Calculated properties

Task: estimate the PET-OMAD-S+D3(BJ) (machine-learned potential) result for C5H5ClIN [P21/m].
Answer: cell volume per atom 13.1 Å³/atom
Experiment gives it a volume of 14.63 Å³/atom (295 K, diffraction).

Q: What does HSE03 give for Co4RhRu [C2/m]?
A: The calculated energy gap is 0.00 eV.